Calculated properties

formula & symmetry & case & functional & remark & result & experimental value \\
\hline
chalcopyrite AgAlS$_{2}$ & - & silver-site yttrium, 1 out of 10 & DFT-LDA & doubtful: the moment doesn't fit the electron count, so bands are partly filled on this k-mesh & calculated maximum gap around the Fermi energy 1.863 eV; calculated gap between the highest occupied and lowest unoccupied levels 0.000 eV & undoped AgAlS2 (chalcopyrite, I-42d): band gap 3.13 eV \\
TaIrSi & F-43m & iridium-site osmium, 1 out of 16 & rev-vdW-DF2 & - & calculated maximum gap around the Fermi energy 0.619 eV; calculated gap between the highest occupied and lowest unoccupied levels 0.000 eV & - \\
wurtzite GaP & - & gallium-site iridium, 1 out of 18 & SG4 & - & calculated maximum gap around the Fermi energy 0.494 eV; calculated gap between the highest occupied and lowest unoccupied levels 0.000 eV & GaP (wurtzite, P63mc): band gap 2.13 eV (nanostructure, 4 K) \\
Cd10Hg2SbSe11 & R3 & - & HSE06 hybrid DFT & - & calculated maximum gap around the Fermi energy 0.686 eV; calculated gap between the highest occupied and lowest unoccupied levels 0.000 eV & - \\
SrSiO$_{3}$ & Pm-3m & - & HSE06 hybrid DFT & - & calculated maximum gap around the Fermi energy 4.695 eV; calculated gap between the highest occupied and lowest unoccupied levels 4.695 eV & - \\
PbCdSTe & Pmm2 & - & HSE06 hybrid DFT & - & calculated maximum gap around the Fermi energy 0.346 eV; calculated gap between the highest occupied and lowest unoccupied levels 0.346 eV & - \\
InAl$_{3}$As$_{2}$Sb$_{2}$ & P-4m2 & antimony-site tellurium, 1 out of 8 & HSE06 hybrid DFT & - & calculated maximum gap around the Fermi energy 1.447 eV; calculated gap between the highest occupied and lowest unoccupied levels 0.000 eV & - \\
chalcopyrite CuBSe$_{2}$ & - & selenium-site bismuth, 12.5% Bi doping & HSE06 hybrid DFT & - & calculated maximum gap around the Fermi energy 1.453 eV; calculated gap between the highest occupied and lowest unoccupied levels 0.000 eV & - \\
Be$_{2}$BO$_{3}$F & R-3c & oxygen-site hydrogen, 1 out of 18 & GGA-PBEsol & - & calculated maximum gap around the Fermi energy 3.136 eV; calculated gap between the highest occupied and lowest unoccupied levels 1.113 eV & - \\
Sr$_{2}$SnO$_{4}$ & P4$_{2}$/ncm & - & BLYP & - & calculated maximum gap around the Fermi energy 3.142 eV; calculated gap between the highest occupied and lowest unoccupied levels 3.142 eV & Sr2SnO4 (Cmce): optical gap 4.6 eV (roughly, at an unstated temperature, by optical absorption) \\
stannite Cu2ZnGeSe4 & I-42m & Pt substituting for Zn, 1 in 4 & HSE06 hybrid DFT & doubtful: the cell isn't fully relaxed & calculated maximum gap around the Fermi energy 0.281 eV; calculated gap between the highest occupied and lowest unoccupied levels 0.000 eV & undoped Cu2ZnGeSe4 (tetragonal): band gap 1.63 eV \\
MgCd$_{5}$S$_{2}$Te$_{4}$ & P1 & neutral hydrogen interstitial defect, 24-atom supercell & HSE06 hybrid DFT & - & calculated maximum gap around the Fermi energy 0.889 eV; calculated gap between the highest occupied and lowest unoccupied levels 0.000 eV & - \\
MgZrTiO$_{5}$ & Cmc2$_{1}$ & titanium-site antimony, 1 out of 6 & HSE06 hybrid DFT & - & calculated maximum gap around the Fermi energy 3.220 eV; calculated gap between the highest occupied and lowest unoccupied levels 1.171 eV; total spin magnetic moment of the cell 1 μB; max. atomic spin moment m$_{s}$ 0.179 μB & - \\
NbOBrI$_{2}$ & C2/m & niobium-site zirconium, 1 out of 6 & HSE06 hybrid DFT & - & calculated maximum gap around the Fermi energy 1.294 eV; calculated gap between the highest occupied and lowest unoccupied levels 0.000 eV & - \\
Cd2Zn5S6Te & R3m & neutral S vacancy (site 5 of 6), 42-atom cell & DFT-LDA & - & calculated maximum gap around the Fermi energy 0.262 eV; calculated gap between the highest occupied and lowest unoccupied levels 0.262 eV & - \\
W2S3Se & Imm2 & neutral S vacancy (site 1 of 3), 24-atom cell & rVV10 & - & calculated maximum gap around the Fermi energy 0.296 eV; calculated gap between the highest occupied and lowest unoccupied levels 0.296 eV & - \\
SrAl$_{2}$As$_{2}$ & R-3m & neutral vacant strontium site, 35-atom supercell & HSE06 hybrid DFT & - & calculated maximum gap around the Fermi energy 0.520 eV; calculated gap between the highest occupied and lowest unoccupied levels 0.000 eV & - \\
Cs$_{2}$GeI$_{4}$ & I4/mmm & neutral vacant iodine site (next to 2 Ge), 35-atom supercell & r2SCAN meta-GGA & doubtful: the moment doesn't fit the electron count, so bands are partly filled on this k-mesh & calculated maximum gap around the Fermi energy 1.202 eV; calculated gap between the highest occupied and lowest unoccupied levels 0.000 eV & - \\
ordered GaSe$_{0.25}$S$_{0.75}$ & P-6m2 & - & r2SCAN+rVV10 & - & calculated maximum gap around the Fermi energy 1.709 eV; calculated gap between the highest occupied and lowest unoccupied levels 1.709 eV & - \\
tavorite LiFeSO$_{4}$F & - & - & HSE06 hybrid DFT & doubtful & calculated maximum gap around the Fermi energy 4.142 eV & - \\
Zr$_{2}$TiSn$_{2}$Se$_{10}$ & C2/m & neutral titanium on the zirconium site, 30-atom supercell & HSEsol & - & calculated maximum gap around the Fermi energy 0.644 eV; calculated gap between the highest occupied and lowest unoccupied levels 0.644 eV & - \\
Ca$_{2}$CrN$_{3}$ & P-1 & calcium-site magnesium (site 1 of 2), 1 out of 12 & B3PW91 & - & calculated maximum gap around the Fermi energy 2.365 eV; calculated gap between the highest occupied and lowest unoccupied levels 2.365 eV & - \\
ordered Mg$_{0.75}$Cd$_{0.25}$O & Pmn2$_{1}$ & magnesium-site sodium (site 2 of 2), 1 out of 12 & GGA-PBEsol & - & calculated maximum gap around the Fermi energy 2.055 eV; calculated gap between the highest occupied and lowest unoccupied levels 0.000 eV & - \\
Ba3InSe4Cl & I4/mcm & - & HISS & - & calculated maximum gap around the Fermi energy 3.668 eV; calculated gap between the highest occupied and lowest unoccupied levels 3.668 eV & - \\
K$_{6}$CdTe$_{4}$ & P6$_{3}$mc & - & HSE06 hybrid DFT & - & calculated maximum gap around the Fermi energy 2.403 eV; calculated gap between the highest occupied and lowest unoccupied levels 2.403 eV & band gap 2.51 eV (powder, optical) \\
Cd$_{7}$ZnS$_{7}$Te & R3m & - & HSE06 hybrid DFT & - & calculated maximum gap around the Fermi energy 0.453 eV; calculated gap between the highest occupied and lowest unoccupied levels 0.453 eV & - \\
Rb$_{2}$ZnAsH & P2$_{1}$/m & zinc-site gallium, 1 out of 6 & PBE0 & - & calculated maximum gap around the Fermi energy 1.711 eV; calculated gap between the highest occupied and lowest unoccupied levels 1.711 eV; total spin magnetic moment of the cell 1 μB; max. atomic spin moment m$_{s}$ 0.192 μB & - \\
Sc2Mn2O7 & Fd-3m & Re substituting for Mn, 1 in 8 & HSE06 hybrid DFT & - & calculated maximum gap around the Fermi energy 1.064 eV; calculated gap between the highest occupied and lowest unoccupied levels 1.064 eV; total spin magnetic moment of the cell 24 μB; max. atomic spin moment m$_{s}$ 2.842 μB & - \\
Ba$_{3}$InSe$_{4}$Br & Fmmm & - & r2SCAN+D3(BJ)-ATM & - & calculated maximum gap around the Fermi energy 2.704 eV; calculated gap between the highest occupied and lowest unoccupied levels 2.704 eV & - \\
RbKPtTe2 & Imm2 & Cs substituting for Rb, 1 in 8 & HISS & - & calculated maximum gap around the Fermi energy 1.954 eV; calculated gap between the highest occupied and lowest unoccupied levels 1.954 eV & - \\
In$_{6}$ReO$_{12}$ & R-3 & neutral hydrogen interstitial defect, 38-atom supercell & HSE06 hybrid DFT & doubtful & calculated maximum gap around the Fermi energy 1.588 eV & - \\
PbSnSeTe & P2/m & tellurium-site sulfur (next to 2 Pb and 4 Sn), 6.25% S doping & B3LYP & - & calculated maximum gap around the Fermi energy 0.966 eV; calculated gap between the highest occupied and lowest unoccupied levels 0.966 eV & - \\